Q: What does GGA-PBEsol give for the yttrium gallium telluride Y4GaTe3 in No. 13?
A: The B0 is 63 GPa.

Task: estimate the HSE result for KAl7Si2F30 in No. 15.
Answer: theoretical energy gap 9.44 eV

Q: What does r²SCAN give for the Co-Al compound Co7Al3 in No. 12?
A: The heat of formation is -0.29 eV/atom.

Q: What does the study of doping limits (r2SCAN+rVV10, against HSE06's band edges) give for NaYZn2S4 in P-3m1?
A: The p-type Fermi level limit above Ev is 0.36 eV and the n-type Fermi-level limit below EC is 0.24 eV.

Task: estimate the r2SCAN+rVV10 result for the (11-20) facet of lanthanum magnesium aluminum sulfide La3MgAlS7 in No. 173 (remark: about 1.6 eV more on a face of like energy).
Answer: depth of the conduction band minimum below the vacuum level in semilocal DFT 1.85 eV and E_vac − E_VBM (semilocal DFT) 4.56 eV

Q: What does r²SCAN give for a neutral O vacancy in 2H-CuAlO2 in P63/mmc?
A: The change in total supercell magnetisation on introducing a vacancy is 0.00 μB.

Task: estimate the r²SCAN result for the Co-Ir-Pt compound Co4IrPt4 in No. 12.
Answer: heat of formation -0.04 eV/atom

Q: What does r²SCAN give for the iron cobalt arsenide Fe3Co2As4 in No. 8?
A: The volume is 14.8 Å3/atom.

Q: What does r²SCAN give for Sc3HfCN4 in Cmmm?
A: The heat of formation is -1.65 eV/atom.

Task: estimate the r²SCAN result for the barium zirconium oxide Ba2Zr2O5 in No. 123.
Answer: theoretical energy gap 0.00 eV

Task: estimate the r2SCAN+rVV10 result for K2V2Mo2SiO12 in P212121.
Answer: maximum magnetic moment on an individual atom 1.35 μB, magnetic polarization J 0.00 T and ferromagnetic stabilization energy relative to the lowest competing magnetic order -6 meV per magnetic atom

Q: What does r²SCAN give for the (01-12) surface of Ba3Pd8Hg in R3m?
A: The surface energy σ is 0.98 J/m^2.

Task: estimate the HSE result for GaAsO4 in No. 82.
Answer: volume 16.8 Å3/atom
Measurements on GaAsO4 (P3121) find a volume of 13.63 Å³/atom (293 K, diffraction).

Q: What does r²SCAN give for the (211) surface of Ti2Os4AlSb in P4/mmm?
A: The surface energy σ is 2.82 J/m^2.

Q: What does r²SCAN give for SnB2O4 in No. 40?
A: The density ρ is 5.01 g/cc, the energy above the convex hull of competing phases is 134 meV per atom and the E_coh per atom is 5.96 eV/atom.

Q: What does r2SCAN+rVV10 give for Bi2MgTe4 in C2/m?
A: The B0 is 29 GPa.

Q: What does r2SCAN+rVV10 give for Cu3HgTi24Se48I in No. 6?
A: The volume is 24.3 Å3/atom.

Task: estimate the r²SCAN result for the rubidium calcium magnesium fluoride Rb2CaMgF6 in No. 127.
Answer: theoretical Eg^dir 7.82 eV

Task: estimate the DD-r2SCANH result for the cobalt aluminum oxide CoAlO3 in No. 33.
Answer: difference between the lowest direct and fundamental band gaps (E_dir − Eg) in DD-r2SCANH 0.00 eV

Task: estimate the r²SCAN result for the Nd-Ni-In compound Nd4Ni4In in No. 71 (remark: 4f moments left out).
Answer: net magnetic moment μ 0.00 μB per atom

Q: What does r²SCAN give for Ca3O(CO4) in Cmcm?
A: The volume is 11.4 Å3/atom.

Task: estimate the HSE result for Bi6MoO12 in R-3.
Answer: theoretical Eg^dir 2.98 eV

Task: estimate the r2SCAN+rVV10 result for the rubidium copper tantalum telluride RbCu2TaTe4 in No. 40.
Answer: density ρ 6.08 g/cc, energy above the convex hull of competing phases -5 meV per atom and E_coh per atom 3.96 eV/atom

Task: estimate the r2SCAN+D4 result for SbTe2 in P3m1.
Answer: net magnetic moment μ 0.00 μB per atom